When Ti2WPt in Fm-3m is calculated with r²SCAN, the mass density is 12.78 g/cc, the mean nearest-neighbour distance is 2.716 Å, the lattice parameter along the a axis is 6.272 Å and the mean Pt-site bond distance (CN = 8) is 2.716 Å. When Lu2ZnTiO6 in R-3 is calculated with LDA, the hole conductivity effective mass (directional harmonic mean) is 1.004 m₀. We ran AK13 on K3Ag2AuF6 in C2/m and found that its mean high-frequency relative permittivity is 2.249 and its directionally averaged long-wavelength refractive index is 1.500. We ran vdW-DF3-opt1 on Cu2CdPbTe4 in I-42m and found that its average DOS within approximately ±0.2 eV of the Fermi level is 0.280 states/eV per atom. When Mg2ZnO3 in Immm is calculated with RPA@r2SCAN, the E_form is -2.59 eV per atom. When YMn2Pb2 in I4/mmm is calculated with PET-OMat-S (machine-learned potential) (remark: not the ground state), the lowest zone-centre optic mode frequency (negative when imaginary) is 49.35 cm-1. We ran rev-vdW-DF2 on As4Se3 in R-3m and found that its E_form is -0.09 eV per atom. When delafossite ScCuO2 in R-3m (+1% biaxial strain in the (11-20) plane) is calculated with optB88-vdW, the calculated smallest direct gap is 2.408 eV. When unstrained ScCuO2 (3-layer polytype, R-3m) is measured, the optical gap is 3.88 eV (powder, UV-vis absorption spectra). When Y2ScInN4 in Cmmm (-1% uniaxial strain parallel to [010]) is calculated with HSE, the mean atomic volume is 13.2 A^3/atom. We ran EAM (force field) on TiPdAl in P63/mmc (remark: without LO-TO splitting) and found that its highest-frequency Γ mode without LO–TO splitting is 289 cm-1. We ran MACE-MPA-0+D3(BJ) (machine-learned potential) on CsNaTa2O6 in Fm-3m and found that its Hill-averaged shear modulus GH is 113.0 GPa, its aggregate Young's modulus Y (VRH) is 281.1 GPa, its second-order elastic constant C11 is 373.1 GPa, its second-order elastic constant C12 is 86.86 GPa, its second-order elastic constant C44 is 96.51 GPa and its Poisson's ratio (Voigt–Reuss–Hill average) is 0.243. We ran mTASK on AgHg2GaS4 in I-42m and found that its calculated electronic band gap is 1.20 eV. When Sc2CdSi2 in P4/mbm is calculated with GGA-PBEsol, the mean atomic volume is 17.9 A^3/atom. When Y2GaSb4 in P-4m2 is calculated with PET-OMAD-S (machine-learned potential), the lowest zone-centre optic mode frequency (negative when imaginary) is 66.00 cm-1. We ran vdW-DF-cx on Mg6Te5S in Pm and found that its hole conductivity effective mass (directional harmonic mean) is 0.525 m₀ and its formation energy referenced to the R3m phases of MgS and MgTe is 22.73 meV per atom. When Ti3Zr in Cmmm (on the lattice of Sc3Zr) is calculated with r2SCAN+rVV10 (remark: doubtful), the magnetic moment is 0.24 μ_B/atom.